Computed values

1. antiperovskite SnCa3O in Pm-3m, No. 221: r2SCAN0 calculated smallest direct gap 1.267 eV
2. Cs2ZnO2 in I4/mmm: DD-r2SCANH calculated smallest direct gap 4.944 eV
3. GaAlB2N4 in Cm, -2.4% biaxial strain in the (100) plane: HSE calculated smallest direct gap 5.396 eV
4. Al2BaO4 in I4_1/a, No. 88: r²SCAN calculated smallest direct gap 3.273 eV; vs experiment: Al2BaO4 (P63): band gap = 5.8 eV (approximate)
5. Mg3Sb2 in P-3m1, No. 164: PBE0 calculated smallest direct gap 2.340 eV
6. pseudocubic Si3P4 in P-43m, No. 215: evGW0@r2SCAN calculated smallest direct gap 1.171 eV
7. alpha-PbO2-type GeO2, applied [001]–[010] shear of +5.4%: HSE calculated smallest direct gap 4.098 eV, E(ε) − E(0) 11.56 meV/atom, shear stress component 7.513 GPa; vs experiment: unstrained GeO2 (rutile, P42/mnm): band gap = 4.68 eV (10 K, optical absorption)
8. h-BN in P6_3/mmc, No. 194: GFN1-xTB (tight binding) calculated smallest direct gap 4.030 eV; vs experiment: BN (hexagonal (h-BN), P63/mmc): smallest direct gap = 6.45 eV (film, doped, 300 K, photocurrent excitation spectroscopy)